Computed values

As measured, HgSe (F-43m) has a band gap of 0.0 eV (zero-gap material). According to DFT-PBEsol, zinc blende HgSe (compare: structure) has an electronic band gap from the PBE functional revised for solids (PBEsol) of 0.00 eV. According to r²SCAN+rVV10, Cd2IrReB2 in #164 has a magnetic moment of 0.00 μB per atom. According to HSE (25% exact exchange in Si, 33% in Ge), annealed Ga-doped Si (Ga content 10^20.37 cm⁻³, growth temperature 1200 °C, hydrogen pressure during growth 10^0 bar, annealing temperature 600 °C) has an acceptor binding energy of 0.0513 eV. At the DFT-r2SCAN level, Ir2KSb2 in #139 shows a volume of 25.4 Å³/atom. At the r²SCAN-D4 level, Mg MOF-74 with Ni on 3 of six sites and Cl on its rings shows an E_bind(PH3) of 101 kJ/mol, an E_bind(CO2) of 57.6 kJ/mol, a maximum cavity diameter of 9.72 Å and a Df of 8.2 Å. At the DFT-r2SCAN level, Cs2SiF6 in #225 shows a ρ of 3.86 g/cm³, an energy relative to the most stable decomposition products of -89 meV/atom and an E_coh per atom of 4.69 eV/atom. According to DFT-r2SCAN, LaPtGa in Pnma has a volume of 21.6 Å³/atom. According to r²SCAN+rVV10, PbLiIO6 in #149 has a ρ of 7.19 g/cm³ and an E_coh per atom of 3.50 eV/atom. According to our DFT code (PBE), the B-segregated Σ11 (113) Al GB has a specific grain-boundary energy of 0.042 J m⁻², a work of separation W_sep of 1.75 J m⁻², a segregation energy E_seg of the most weakly bound solute atom of -0.490 eV and a grain boundary expansion of 0.290 Å. When Li2Si2O5 (Ccc2) is measured, the volume is 11.23 Å³/atom (293 K, diffraction). At the DFT-r2SCAN level, Li2Si2O5 in #37 shows a volume of 11.3 Å³/atom. At the DFT-r2SCAN level, K13Mg(PO4)Te6 in R-3m shows a heat of formation of -1.64 eV/atom. At the VASP (PBE, initial state) level, the H3C–Si–O–Si–F surface dimer shows an O(1s) core-electron binding energy shift of -0.27 eV and a Si(2p) core-electron binding energy shift at the left atom of 0.42 eV. According to r²SCAN+rVV10, SnInPtLi(111) surface in #216 has a specific surface energy of 0.60 J m⁻². At the DFT-r2SCAN level, SnZnP14 in #62 shows a heat of formation of -0.09 eV/atom. According to DFT-PBEsol, CaLi in #221 has a heat of formation of 0.01 eV/atom. At the DFT-r2SCAN level, Rh7Sc4Ge6 in #229 shows a magnetic moment of 0.00 μB per atom. At the r²SCAN+rVV10 level, Yb2MgSi2 in P4/mbm shows a volume of 21.5 Å³/atom. According to r²SCAN+rVV10, anti-CdCl2-type Cs2O(0001) surface has a specific surface energy of 0.10 J m⁻². According to r²SCAN+rVV10, PdSr(210) surface in #221 (remark: perhaps lowered by a distortion) has a specific surface energy of 0.85 J m⁻². According to RPBE, the (001) surface of Ho2NiAuSb2 in P-4m2 (remark: relaxed again to a volume 9% larger than its try's) has a carbon adsorption energy calculated with the RPBE functional of 3.76 eV, an adsorption energy of CH3 calculated with the RPBE functional of 0.54 eV and a RPBE adsorption energy of C relative to that of CH3 of 3.22 eV. At the r²SCAN+rVV10 level, K2Sn2S5 in C2/c shows a heat of formation of -0.93 eV/atom. According to vdW-DF-cx, RhTeBr in #166 has a heat of formation of -0.41 eV/atom. When SrSe (Fm-3m) is measured, the smallest direct gap is 4.47 eV (NaCl structure, 2 K, at X) and the optical gap is 3.73 eV (NaCl type, 300 K, absorption edge). At the DFT-HSE06 level, NaCl-type SrSe shows a calculated min. direct gap of 3.74 eV and a calculated energy gap including spin-orbit interaction of 2.95 eV. At the DFT-HSE06 level, ZrCu4S4 in #121 shows a calculated Eg of 2.78 eV. According to HSE (33% exact exchange) defect and phase energies in mass action, P-doped ZnTe (10^18.25 cm⁻³) grown at 550 °C with an anion share of 0.6 has a supersaturation in energy terms of 0.165 eV. At the PBE+U level, Ag(100)|NiO|NiO|NiO at +0.7% strain shows a work function of 3.63 eV, an ordering energy E_ord of 70.8 meV, a film stress × thickness of -0.359 N/m and a work of separation W_sep of 0.485 J m⁻². At the DFT-r2SCAN level, PdNaH in #123 shows a ρ of 5.80 g/cm³, an energy relative to the most stable decomposition products of 50 meV/atom, an E_coh per atom of 2.72 eV/atom and a density of states at the Fermi level of 0.13 per eV per atom. Experiment gives LaB6 (Pm-3m) a density of 4.76 g/cm³ (cubic, 298 K) and a cohesive energy of 6.249 eV per atom (atomisation enthalpy at 298 K, laser-induced fluorescence). At the DFT-PBE level, LaB6 in #221 shows a ρ of 4.72 g/cm³, an E_coh per atom of 6.52 eV/atom and a density of states at the Fermi level of 0.12 per eV per atom. According to DFT-r2SCAN, V5Mg3B12 in #187 has a surface energy weighted by Wulff facet area fractions of 1.48 J m⁻², a dominant facet family's share of the equilibrium crystal shape (ECS) area of 60 %, a flatness of the equilibrium crystal habit of 3.22 and an elongation of the crystal's equilibrium form of 1. According to DFT-r2SCAN, TiNbPd8 in P-4m2 (no spin) has a volume of 15.0 Å³/atom. At the DFT-r2SCAN level, Ac2BrF5 in #164 shows a magnetic moment of 0.00 μB per atom. At the vdW-DF3-opt2 level, La2SbCl2 in P-3m1 shows a ρ of 5.25 g/cm³, an energy relative to the most stable decomposition products of 47 meV/atom and a density of states at the Fermi level of 0.61 per eV per atom.